Task: estimate the PBEsol, at 300 K with vibrations result for Pd3Ag2HgTe2 in Pmma.
Answer: finite-temperature volume V at room temperature (DFT-PBEsol, vibrations included) 19.20 Å³ per atom

Q: What does r²SCAN give for Li2RhIn in F-43m?
A: The magnetic moment is 0.00 μB per atom.

Task: estimate the r²SCAN result for WReB4 in Pmma.
Answer: atomic volume 9.3 Å³ per atom

Task: estimate the r²SCAN result for CdCoH3 in Pm-3m, #221.
Answer: max. atomic moment 1.15 Bohr magnetons, magnetic polarization J 0.00 T and energy by which FM order is favored over the best competing order -146 meV per magnetic atom

Q: What does HSE06 give for BaAl2SiS6 in Cc?
A: The calculated minimum direct band gap is 4.28 eV.

Q: What does PET-MAD, harmonic, on a structure that the potential relaxed and DFT didn't give for Cs2AgTaS4 in C2?
A: The MLIP-predicted lowest ω_opt(Γ) (< 0 if imaginary) is 30 cm-1, the MLIP highest zone-center phonon frequency without the non-analytical correction is 424 cm-1, the phonon ω_min over cell-doubling q (ML potential, < 0 if imaginary) is 19 cm-1, the MLIP minimum phonon frequency ω_min (negative if imaginary, otherwise 0) is 0 cm-1, the upper limit of the phonon spectrum predicted by an ML potential is 424 cm-1 and the average phonon frequency from a machine-learning interatomic potential is 154 cm-1.

Q: What does r2SCAN+rVV10 give for Ba2CuF6 in Cmce?
A: The magnetic moment is 0.11 μB per atom.

Q: What does r2SCAN+rVV10 give for TiAlCsO4 in C2/m, #12?
A: The ρ is 3.59 g cm⁻³, the formation energy with respect to competing phases is 11 meV/atom and the E_coh is 6.07 eV atom⁻¹.

Q: What does PBE give for Ti3Nb5 in Im-3m?
A: The modulus of elasticity in shear is 21 GPa and the Young's modulus (Y) is 61 GPa.

Q: What does HSE06 give for HfPbF6 in Fm-3m, #225?
A: The heat of formation is -3.40 eV atom⁻¹.

Task: estimate the r2SCAN+rVV10 result for Ca2ThI6 in P2/m.
Answer: magnetic moment 0.00 μB per atom

Task: estimate the PBE result for NiSc3 in P6322, #182.
Answer: magnetic moment 0.00 μB per atom

Q: What does r²SCAN give for Mn5CuO8 in I-4m2, #119?
A: The atomic volume is 10.7 Å³ per atom.

Q: What does r²SCAN give for Li2ThHg in Fm-3m?
A: The heat of formation is -0.04 eV atom⁻¹.

Q: What does r²SCAN give for AlPt4Si in R-3m, #166?
A: The ρ is 14.78 g cm⁻³, the E_coh is 6.02 eV atom⁻¹ and the density of states at the Fermi level is 0.141 per eV per atom.

Q: What does r2SCAN+U give for Sr2CrWO6 in P21/c?
A: The max. atomic moment is 2.31 Bohr magnetons, the magnetic polarization J is 0.19 T and the energy by which FM order is favored over the best competing order is -89 meV per magnetic atom.

Task: estimate the r²SCAN result for ZnRuTi2 in Fm-3m, #225.
Answer: atomic volume 14.9 Å³ per atom

Task: estimate the r2SCAN+U result for VFe3O6 in Pna21, #33.
Answer: atomic volume 10.7 Å³ per atom

Q: What does HSE06 give for ZnNa2S2 in Ibam, #72?
A: The calculated minimum direct band gap is 3.49 eV, the ρ is 2.74 g cm⁻³ and the formation energy with respect to competing phases is 8 meV/atom.

Task: estimate the r2SCAN+U result for FeNdBa2O5 in P21/c, #14.
Answer: first-step weight loss due to O2 release 1.3 %

Task: estimate the r²SCAN result for BeB2Se4 in I-4, #82.
Answer: ρ 4.82 g cm⁻³, formation energy with respect to competing phases 28 meV/atom and E_coh 4.12 eV atom⁻¹

Q: What does r2SCAN+rVV10 give for ZnO2H2 in Cmc21, #36?
A: The atomic volume is 8.1 Å³ per atom.
In experiments on ZnO2H2 (P212121), the volume is 10.72 Å³/atom (298 K, diffraction).

Task: estimate the r²SCAN result for Na3WCl6 in P-31c.
Answer: calculated band gap 2.38 eV

Task: estimate the r2SCAN+rVV10 result for Ge4TeSe3 in Pm, #6.
Answer: heat of formation -0.16 eV atom⁻¹